Simulation summary

We ran PBE on Li₃Ge (space group #225) and found that its compression modulus is 30 GPa.

We ran HSE06@PBE on a sheet of Bi2Se3 and found that its ionization energy is 5.91 eV.

We ran SCAN on CoAg (space group P63/mmc) (spins ferromagnetic) (remark: doubtful: it includes the strain energy of another functional's geometry) and found that its formation energy is 0.40 eV/atom.

We ran PBE on IrCo (space group #166) (remark: not the ground state) and found that its cell parameter a is 2.664 angstrom, its lattice constant c is 12.62 angstrom, its D_calc is 16.14 g cm⁻³, its ⟨d_NN⟩ is 2.605 angstrom, its shortest Co–X distance (X in the first shell) is 2.605 angstrom and its largest Co–ligand distance in the first coordination shell is 2.664 angstrom.

When InGa₃Al₂N₆ (space group #8) is calculated with PET-OMat-S (machine-learned potential), the volume per atom is 12.0 Å³ per atom.

When TaRhCo₂ (space group #123) is calculated with r²SCAN, the formation energy is -0.24 eV/atom.

We ran PBEsol on K2NiF4-type Ca₂SiO₄ (-1% biaxial strain in the (110) plane) and found that its volume per atom is 10.4 Å³ per atom. When unstrained Ca2SiO4 (P21/c) is measured, the volume is 12.32 Å³/atom (diffraction).

We ran rev-vdW-DF2 on WMo3Te8 (space group Pmm2) (+2% uniaxial strain along [001]) and found that its cell parameter a is 3.520 angstrom, its b-axis length is 14.01 angstrom, its lattice constant c is 6.246 angstrom, its D_calc is 8.042 g cm⁻³, its ⟨d_NN⟩ is 2.733 angstrom and its shortest Te–X distance (X in the first shell) is 2.732 angstrom.

We ran GLLB-SC on ilmenite-type ZnSnO3 (space group R-3) (+3% biaxial strain in the (0001) plane, other dimensions held) and found that its effective mass of electrons is 0.23 mₑ.

When ordered Mg₀.₅Zn₀.₅SiO₃ (space group #15) (+2.25% shear strain between [100] and [010]) is calculated with r²SCAN, the effective mass of electrons is 0.47 mₑ.

We ran PBE on CoAg2Cu5 (space group P3m1) (-0.75% uniaxial strain along [1-100]) and found that its cell parameter a is 2.665 angstrom, its lattice constant c is 17.41 angstrom, its D_calc is 9.138 g cm⁻³, its ⟨d_NN⟩ is 2.577 angstrom, its shortest Co–X distance (X in the first shell) is 2.536 angstrom and its largest Co–ligand distance in the first coordination shell is 2.780 angstrom.

When ordered Mg₀.₅Cd₀.₅Te (space group #156) is calculated with PBE, the D_calc is 4.599 g cm⁻³, the ⟨d_NN⟩ is 2.834 angstrom, the cell parameter a is 4.644 angstrom, the lattice constant c is 7.577 angstrom and the average of the 4 shortest interatomic distances from the Te site is 2.843 angstrom.